Computed values

PET-MAD-S 1.6 (machine-learned potential) predicts that the (10-10) surface of TaN (space group P-62m) (15.1 Å film) has a surface energy of 3.46 J/m2. HSE06 gives a boron-for-silicon substitution in Ti3Si3N8 (space group P-6) (on 1 of 9 sublattice sites) a calculated widest gap near the Fermi level of 2.303 eV, a calculated gap between filled and empty levels of 0.287 eV, a net spin moment of the cell of 1 μB and a largest spin moment on one atom of 0.403 μB. r2SCAN gives LuIn3Al4O12 (space group R3) (remark: doubtful) a hole mass (harmonic mean over directions) of 2.399 m_e. PBE gives an arsenic-for-phosphorus substitution in wurtzite BP (on 1 of 18 sublattice sites) a substitution energy of 0.91 eV. BLYP gives a (11-20) slab of CdMgSSe (space group P3m1) (film 4.2 angstroms in thickness) (remark: doubtful: it includes the strain energy of another functional's geometry) a surface energy of 0.27 J/m2. HSEsol gives SnSSe (space group R3m) a calculated widest gap near the Fermi level of 1.128 eV and a calculated gap between filled and empty levels of 1.128 eV. Measurements on SnSSe (alloy, P-3m1) find a band gap of 1.59 eV (nanostructure, diffuse reflectance). MACE-MPA-0 (machine-learned potential) predicts that TiHfGe2Si2 (space group F222) has a bulk modulus of 145 GPa. optB86b-vdW gives a freestanding sheet of TaZr3Se8 (space group P2/m) (1-layer slab) a work function of 5.19 eV. r2SCAN predicts that a (11-20) slab of MoNaO2 (space group R-3m) (film 8.5 angstroms in thickness) (remark: doubtful: it includes the strain energy of another functional's geometry) has a surface energy of 1.22 J/m2. PBE predicts that SnGeSb2Te5 (space group Cm) has a lattice constant a of 13.79 Å, a lattice constant b of 6.214 Å, a lattice constant c of 9.739 Å, a density of 5.937 g/cm³, a mean distance to the nearest neighbour of 2.909 Å and a β of the conventional cell of 134.0 °. When SnGeSb2Te5 (trigonal, P-3m1) is measured, the density is 6.46 g/cm³ (X-ray density). HSE06 gives a (10-10) slab of wurtzite ZnSe (film 10.5 angstroms in thickness) an electron affinity of 3.62 eV. Experiment gives ZnSe (F-43m) an electron affinity of 4.09 eV (300 K). PW91 gives a (110) slab of NiCoFe2 (space group P4/mmm) (film 8.1 angstroms in thickness) a density of states within about 0.2 eV of the Fermi level of 0.785 states/eV per atom, a spin polarisation near the Fermi level of -61.83 % and a largest spin moment on one atom of 2.898 μB. PBEsol predicts that Cd substituting for Al in Ga3AlN4 (space group P3m1) (under +3% of biaxial strain in the (0001) plane, 1 in 4) has a lattice constant a of 3.260 Å, a lattice constant c of 10.27 Å, a mean distance from the doped site to its 4 nearest neighbours of 2.175 Å and a change in volume per atom of 1.368 %. PBE gives a (001) slab of orthorhombic MnP (space group Pnma) (film 5.8 angstroms in thickness) a density of states within about 0.2 eV of the Fermi level of 0.805 states/eV per atom, a spin polarisation near the Fermi level of -36.26 % and a largest spin moment on one atom of 2.333 μB. PBE predicts that a neutral copper interstitial in CuAuO (space group Cmme) (24-atom cell, chemical potentials of the pure elements) has a formation energy of 1.47 eV. PBEsol predicts that LiAgFeNi3O8 (space group R3m) has a density of 5.689 g/cm³, a mean distance to the nearest neighbour of 1.915 Å, a lattice constant a of 5.843 Å, a lattice constant c of 14.06 Å, a mean distance from Li to its 4 nearest neighbours of 2.010 Å and a mean distance from Ag to its 4 nearest neighbours of 2.081 Å. r2SCAN gives Ga3NAs2 (space group Imm2) a density of states within about 0.2 eV of the Fermi level of 0.019 states/eV per atom. r2SCAN predicts that a (100) slab of SnNiAg2 (space group P4/nmm) (film 8.4 angstroms in thickness) has a mean distance to the nearest neighbour of 2.645 Å, a distance between the film's outermost nuclei of 6.841 Å and a shortest distance between two atoms of 2.514 Å. PET-OMAD-S (machine-learned potential) gives luzonite-type InGa3P4 (space group P-43m) an energy of mixing from InP and GaP in the F-43m structure of 18.98 meV/atom. PBEsol+D3 gives a (100) slab of Ga2S3 (space group Imm2) (film 7.3 angstroms in thickness) an ionization energy of 6.20 eV. PBEsol predicts that As substituting for N (site 3 of 6) in GaAlN2 (space group P1) (1 in 12) (remark: doubtful: it relaxed to a cell whose proportions differ from the given one's by over 8%) has a substitution energy of 4.74 eV. PBEsol gives a (001) slab of perovskite SnCdO3 (film 11.0 angstroms in thickness) a mean distance to the nearest neighbour of 2.089 Å, a distance between the film's outermost nuclei of 9.982 Å and a shortest distance between two atoms of 1.983 Å. rSCAN gives a (111) slab of Mg2Ge (about 11 Å thick, with beryllium in place of the outermost magnesium) an electron affinity of 4.54 eV. PBE gives Co (space group Fm-3m) a density of states within about 0.4 eV of the Fermi level of 1.108 states/eV per atom, a spin polarisation near the Fermi level of -70.21 %, a shear modulus (Hill average) of 110.1 GPa, a Young's modulus (Hill average) of 287.6 GPa, an elastic constant C11 of 325.0 GPa and an elastic constant C12 of 209.5 GPa. Experiment gives it a Young's modulus of 199.7 GPa (β (fcc), 298 K), a C11 of 225 GPa (298 K) and a C12 of 160 GPa (298 K). Experiment gives Co (P63/mmc) a shear modulus of 79.3 GPa.